Simulation summary

| Formula | Symmetry | System | Method | Remark | Result | experiment |
|---|---|---|---|---|---|---|
| Pt3Fe | Cmmm | +4.5% biaxial strain in the (001) plane | PBEsol | - | magnetization M 1.00 μB/atom | unstrained Fe0.25Pt0.75 (alloy, Fm-3m): saturation moment per atom 0.94 μB (4.2 K, magnetization) |
| MnFe2Sn | P4/mmm, #123 | - | PBEsol | doubtful | cell parameter a 4.034 Å; unit-cell edge length c 6.290 Å | - |
| Ca2NbPbO6 | P4/mmm, #123 | - | PBEsol | - | volume per atom 14.2 Å^3/atom | - |
| SnGe | F-43m | - | SevenNet-l3i5 (machine-learned potential) | - | G_Hill 15.55 GPa; modulus of elasticity (Hill average) 42.62 GPa; elastic stiffness c11 73.63 GPa; elastic stiffness c12 45.30 GPa; elastic stiffness c44 16.56 GPa | - |
| Rb3Ni2ZnF9 | P4/mmm | - | r2SCAN | - | magnetization M 0.00 μB/atom | - |
| LiFeNbO4 | Imma, #74 | ferromagnetic | r2SCAN | doubtful: it includes the strain energy of another functional's geometry | E_f -2.24 eV atom⁻¹ | - |
| MoSSe | - | isolated sheet, biaxially strained in plane by +1.5% | PET-OMat-S (machine-learned potential) | - | strain energy Es 5.834 meV atom⁻¹; average in-plane stress (tensile positive) 2.000 N/m | - |
| MgGeO2 | P4mm, #99 | - | rev-vdW-DF2 | - | E_f -1.82 eV atom⁻¹ | - |